Simulation summary

According to PET-OMat-S (machine-learned potential), HgTe (F-43m) has a mean atomic volume of 37.1 Å³ per atom. When it is measured, the volume is 33.70 Å³/atom (diffraction). At the DFT-PBE level, the (100) surface of rutile GeO2 (P42/mnm) (4.4 Å film) shows a calculated band gap of 2.67 eV. In experiments on bulk GeO2 (rutile, P42/mnm), the band gap is 4.68 eV (10 K, optical absorption).